First-principles data

Q: What does MACE-MPA-0 (machine-learned potential) give for cubic NbTa₃K₄O₁₂ (Im-3m, cubic) ((111) plane strained biaxially by +2%)?
A: The cell volume per atom is 13 Å3/atom.

Q: What does hybrid DFT (HSE06) give for orthorhombic Sn₂Mn₃ (Pnma, orthorhombic) (remark: doubtful)?
A: The cell volume per atom is 21 Å3/atom.

Task: estimate the DFT (r2SCAN) result for rhombohedral Ni₂Co₃Ru₂ (R3m, rhombohedral) (remark: not the ground state).
Answer: cell volume per atom 12 Å3/atom

Measurements on unstrained H2MnO2 (P-3m1) find a volume of 8.20 Å³/atom (300 K, diffraction).
Task: estimate the rev-vdW-DF2 result for monoclinic H₂MnO₂ (C2/m, monoclinic) ((001) plane strained biaxially by -3%).
Answer: cell volume per atom 8 Å3/atom

Q: What does DFT (r2SCAN) give for Ba2SrAl2SnO9 (P-3m1)?
A: The cell volume per atom is 12 Å3/atom.

Task: estimate the MS0 result for Pd2Te (P63/mmc).
Answer: cell volume per atom 19 Å3/atom

Q: What does DFT (PBEsol) give for rhombohedral Fe₁₇La₂ (R-3m, rhombohedral)?
A: The cell volume per atom is 13 Å3/atom.

Task: estimate the DFT (PBEsol) result for monoclinic TiHfCSi (Pm, monoclinic).
Answer: cell volume per atom 14 Å3/atom

Task: estimate the r2SCAN+D3(BJ) result for orthorhombic CTe₂ (carbon ditelluride) (Cmce, orthorhombic).
Answer: cell volume per atom 34 Å3/atom

Task: estimate the PET-OMat-S+D3(BJ) (machine-learned potential) result for monoclinic CuNCO (P2₁/m, monoclinic) ((001) plane strained biaxially by +1.5%).
Answer: cell volume per atom 14 Å3/atom

Q: What does Stillinger-Weber (force field) give for rhombohedral Zn₃Hg₂Se₅ (R3m, rhombohedral)?
A: The cell volume per atom is 25 Å3/atom.

Q: What does MACE-MPA-0 (machine-learned potential) give for Y5ScIn2O2 (Amm2)?
A: The cell volume per atom is 22 Å3/atom.

Q: What does MACE-MPA-0+D3(BJ) (machine-learned potential) give for triclinic YBrClI (P-1, triclinic) (ε_[010] = +1%, uniaxial)?
A: The cell volume per atom is 31 Å3/atom.

Task: estimate the r2SCAN+rVV10 result for tetragonal Au₃BaSi (P4/nmm, tetragonal).
Answer: cell volume per atom 22 Å3/atom

Task: estimate the DFT (r2SCAN) result for Au7Li (I4/mmm).
Answer: cell volume per atom 17 Å3/atom

Task: estimate the PET-OMat-S (machine-learned potential) result for MnAu6Ag2 (C2/m) (+1.2% biaxial strain in the (100) plane).
Answer: cell volume per atom 18 Å3/atom

Q: What does DFT (r2SCAN) give for In2Ga5As6Sb (R3m)?
A: The cell volume per atom is 25 Å3/atom.

Task: estimate the HISS+SOC result for rhombohedral Sc₃Y₃B₂N₈ (R3m, rhombohedral).
Answer: cell volume per atom 11 Å3/atom

Q: What does r2SCAN+SOC give for hexagonal PdZrGe (P6₃mc, hexagonal)?
A: The cell volume per atom is 18 Å3/atom.

When unstrained TiO2 (Pnma) is measured, the volume is 11.43 Å³/atom (diffraction).
Q: What does DFT (PBEsol) give for ramsdellite TiO2 (Pnma) (+2.4% uniaxial strain along [001])?
A: The cell volume per atom is 11 Å3/atom.

Task: estimate the PET-OMat-S (machine-learned potential) result for tetragonal Al₄NiAgRu₂ (P4mm, tetragonal).
Answer: cell volume per atom 14 Å3/atom

Task: estimate the DFT (PBEsol) result for tetragonal Bi₅AlY₄ (I4/m, tetragonal).
Answer: cell volume per atom 30 Å3/atom

Measurements on CaAuGa (Pnma) find a volume of 21.31 Å³/atom (diffraction).
Task: estimate the DFT (r2SCAN) result for CaAuGa (Pnma).
Answer: cell volume per atom 21 Å3/atom

When C14H8Se2 (Pbca) at ambient pressure is measured, the volume is 11.95 Å³/atom (293 K, diffraction).
Task: estimate the HSE06+D3 result for orthorhombic C₁₄H₈Se₂ (Pbca, orthorhombic) (under 1 GPa pressure).
Answer: cell volume per atom 11 Å3/atom